At the MACE-MPA-0 (machine-learned potential) level, CoIrGeSi3 (R3m) shows a volume of 14.8 Å³/atom.
At the OFR2 level, Ba2CaSe3 (P-3m1) shows a volume of 31.7 Å³/atom.
At the r2SCAN level, MnAu6Ag2 (C2/m) shows a volume of 17.2 Å³/atom.
According to TM, BaSrLaFeO6 (F-43m) (remark: not the ground state) has a volume of 14.5 Å³/atom.
At the PBEsol level, Cu2HgSnS2Te2 (C2) shows a volume of 24.9 Å³/atom.
According to MACE-MPA-0 (machine-learned potential), AgMgInTe3 (Cm) has a volume of 35.0 Å³/atom.
According to r2SCAN, NpAsTe (P4/nmm) has a volume of 25.7 Å³/atom.
At the PBEsol level, Ge6Si5C3 (Cm) shows a volume of 16.6 Å³/atom.
According to SevenNet-0 (machine-learned potential), MgHfSi2O7 (C2) has a volume of 11.8 Å³/atom.
According to PET-OMat-S (machine-learned potential), NdScSb (I4/mmm) has a volume of 27.6 Å³/atom.
At the MACE-MPA-0 (machine-learned potential) level, Dy3Li3Si2Ge (P-62m) shows a volume of 20.1 Å³/atom.
At the CHGNet 0.3.0 (machine-learned potential) level, FeB-type ZrGe (-0.75% biaxial strain in the (001) plane) shows a volume of 18.9 Å³/atom.
According to MACE-MPA-0 (machine-learned potential), CrSn2TaO8 (Immm) has a volume of 11.9 Å³/atom.
At the PET-OMat-S (machine-learned potential) level, MgCd3S4 (R3m) shows a volume of 25.4 Å³/atom.
According to HSE06, VTi2Si2C5 (P3m1) (-1.5% biaxial strain in the (11-20) plane) (remark: doubtful) has a volume of 11.3 Å³/atom.
According to PBEsol, beta-PbO2 (+1% biaxial strain in the (001) plane) has a volume of 14.4 Å³/atom. In experiments on unstrained PbO2 (P42/mnm), the volume is 13.88 Å³/atom (diffraction).
According to PET-MAD-S 1.6+D3(BJ) (machine-learned potential), InGaAlTe3 (Cm) (+0.8% biaxial strain in the (001) plane) has a volume of 32.8 Å³/atom.
At the HSE06 level, ordered Cd0.25Hg0.5Zn0.25S (P1) shows a volume of 24.3 Å³/atom.
According to r2SCAN, Sr8Ir4Fe3Co (R3m) has a volume of 31.0 Å³/atom.
According to rVV10, C4H6N4O3S2 (P-1) (at 4 GPa) has a volume of 9.2 Å³/atom. As measured, C4H6N4O3S2 (P-1) at ambient pressure has a volume of 10.81 Å³/atom (100 K, diffraction).
At the MACE-MPA-0 (machine-learned potential) level, MnFe2MgN (P4/mmm) (+1% biaxial strain in the (001) plane) shows a volume of 11.7 Å³/atom.
At the PET-OMat-S (machine-learned potential) level, CrS (P63/mmc) (remark: not the ground state) shows a volume of 14.9 Å³/atom. In experiments on it, the volume is 14.81 Å³/atom (diffraction).
According to PBEsol, TaCo2Al3 (P4/mmm) has a volume of 12.9 Å³/atom.
At the HSE06+D3(BJ) level, C4H3BrN2 (P21/c) (at 1 GPa) shows a volume of 11.4 Å³/atom. In experiments on C4H3BrN2 (P21/c) at ambient pressure, the volume is 12.61 Å³/atom (193 K, diffraction).
At the HSE06 level, Pt2CoNiAl4 (P4mm) shows a volume of 12.9 Å³/atom.
At the PBEsol level, Ir2RhSe8 (P-1) shows a volume of 19.2 Å³/atom.
According to r2SCAN, ordered CuGeS0.5Se1.5 (Cmmm) has a volume of 18.4 Å³/atom.
At the r2SCAN level, Hf2TiVO8 (Pmm2) (+1.6% uniaxial strain along [010]) shows a volume of 12.6 Å³/atom.
At the MACE-MPA-0 (machine-learned potential) level, TaGe (P63/mmc) shows a volume of 16.8 Å³/atom.
According to r2SCAN, Sn3Hf3C4Ge2 (Pmm2) has a volume of 19.4 Å³/atom.
According to r2SCAN, CdGd3O (R-3m) has a volume of 22.6 Å³/atom.
According to PBEsol, NaAgMnH6 (F-43m) has a volume of 8.7 Å³/atom.